Computed values

When unstrained HfS2 (1T, P-3m1) is measured, the highest zone-centre phonon is 337.4 cm⁻¹ (single crystal, 300 K, Raman scattering). r2SCAN+D3(BJ) predicts that 1T-HfS₂ (space group P3̄m1, no. 164) ((0001)-plane biaxial strain: +1.5%) (remark: without LO-TO splitting) has a top zone-centre optical mode of 330 cm^-1. When unstrained WS2 (2H, P63/mmc) is measured, the band gap is 1.3 eV (bulk). DD-PBE0 gives WS2 (space group P63/mmc) (on the lattice of WSe2) a calculated band gap Eg of 0.96 eV. rigid-ion Morse (force field) gives Ge3SnO8 (space group C2/m) a V/N of 10.0 Å³ per atom. DFT-HSE06 predicts that HfZrTi₂Ta₄Ge₄ (space group Amm2, no. 38) (pressurized to 8 GPa) has a V/N of 17.0 Å³ per atom. PET-OMat-S (machine-learned potential) gives SrScCuTe₃ (space group P2₁/m, no. 11) a ΔEf of -1.12 eV per atom. DFT-PBEsol gives Be₃Zn₃S₂Se₄ (space group Cm, no. 8) a calculated lowest direct bandgap of 2.328 eV. vdW-DF3-opt2 gives Pb₂CdSSe₂ (space group Imm2, no. 44) (remark: doubtful) an orientationally averaged effective hole mass (harmonic average) of 0.265 mₑ. HSE06+D3 gives ZrTeHCl (space group R3m, no. 160) a lowest q = 0 optical phonon frequency ν_opt (minus sign if imaginary) of 137.8 cm^-1. DFT-PBEsol predicts that Be₂Cd₂S₃Te (space group R3m, no. 160) has a ΔEf of -0.59 eV per atom. DFT-r2SCAN predicts that Pb₃GeS₄ (space group R3̄m, no. 166) (same cell size and shape as Pb₃SnS₄) has a calculated lowest direct bandgap of 0.654 eV. DFT-HSE06 gives MgZn4Te3Se2 (space group P1) (remark: doubtful: it includes the strain energy of another functional's geometry) a mixing energy relative to MgZn₄Se₅ and MgZn₄Te₅ in the I4̄ structure of 20.20 meV/atom. DFT-r2SCAN predicts that In₂Al₂P₃N (space group Pmm2, no. 25) has a ρ of 4.062 g/cm³, a mean nearest-neighbour distance of 2.302 angstrom, a length of lattice vector a of 3.792 angstrom, a cell length b of 3.916 angstrom, a unit-cell edge length c of 10.75 angstrom and an average nearest-neighbor distance at the 4-coordinate N site of 2.153 angstrom. SevenNet-0 (machine-learned potential) predicts that W₂TaMo₃ (space group P2/m, no. 10) (remark: without LO-TO splitting) has a top zone-centre optical mode of 172 cm^-1. DFT (LDA) predicts that Ag₂SnPbBr₆ (space group Cm, no. 8) (+2% equibiaxial strain in (001), other strain components zero) has a calculated band gap Eg of 2.03 eV. HISS predicts that Ca2VO3 (space group Immm) has a calculated band gap Eg of 4.58 eV. LAK gives CuAgAl₂O₄ (space group P6̄m2, no. 187) ((1,1) superlattice) (remark: doubtful: it includes the strain energy of another functional's geometry) a ΔEf of -2.30 eV per atom.